Compound, Space group, measured, Method, Volume [Å3/atom]
Sr11Te9Cl4, "R-3m, rhombohedral", -, r²SCAN+rVV10, 34.9
ScSiBr, "P-3m1, trigonal", -, r²SCAN+rVV10, 22.1
Ba2La6Sb7, Fm-3m, -, DFT-r2SCAN, 39.4
CaCsPO4, "I-4, tetragonal", -, r²SCAN+rVV10, 21.5
Hf2ScPo3Te3, "P-31m, trigonal", -, r²SCAN+rVV10, 31.8
CdCl2, "R-3m, rhombohedral", volume 24.94 Å³/atom (diffraction), HSE06+D3, 24.4
AuPtThGe2, "I4mm, tetragonal", -, r²SCAN+rVV10, 19.9
Zr2CBi2, "P-3m1, trigonal", -, DFT-r2SCAN, 23.2
AgPdRa2, "Fm-3m, cubic", -, r²SCAN+rVV10, 32.7
YI3, "Cmcm, orthorhombic", "YI3 (R-3): volume 42.23 Å³/atom (293 K, diffraction)", optB86b-vdW, 35.7
InIrAc3, "Pm-3m, cubic", -, r²SCAN+rVV10, 38.1
L12 InLa3, "Pm-3m, cubic", volume 32.88 Å³/atom (diffraction), r²SCAN+rVV10, 32.0
ZnMg14O15, "I4/m, tetragonal", -, r²SCAN+rVV10, 9.3
β-ZrNI, -, -, r²SCAN+D4, 21.3
3R-RhAgO2, -, -, DFT-r2SCAN, 12.8
PbPd2Sm2, "P4/mbm, tetragonal", volume 22.91 Å³/atom (diffraction), DFT-r2SCAN, 23.4